Calculated properties

Task: estimate the r2SCAN+rVV10 result for Ba2SnTe3 in C2/c.
Answer: formation energy -1.5 eV atom⁻¹

Q: What does hybrid DFT (HSE06) give for BeZnSn2As4 in I-42m?
A: The theoretical smallest direct gap is 0.94 eV, the theoretical band gap with SOC is 0.70 eV, the crystal density is 5.35 g/cm3 and the decomposition energy ΔEd (compound minus competing phases) is 4 meV per atom.

Task: estimate the r2SCAN+rVV10 result for K3Ca2SbO6 in C2/m.
Answer: shear modulus G 50 GPa and Young's modulus 124 GPa

Q: What does DFT (r2SCAN) give for Zr5Fe4As4 in R3m?
A: The magnetic moment is 0.0 μ_B/atom.

When Mg3BN3 (P63/mmc) is measured, the volume is 12.46 Å³/atom (diffraction).
Q: What does r2SCAN0 give for Mg3BN3 in P63/mmc?
A: The average volume per atom is 12 Å3/atom.

Task: estimate the DFT (r2SCAN) result for PbIn2O5 in Cmcm.
Answer: magnetic moment 0.0 μ_B/atom

Task: estimate the DFT (r2SCAN) result for TaWB in Cmcm.
Answer: average volume per atom 13 Å3/atom

Q: What does DFT (r2SCAN) give for NaBa3TaO6 in R-3c?
A: The average volume per atom is 17 Å3/atom.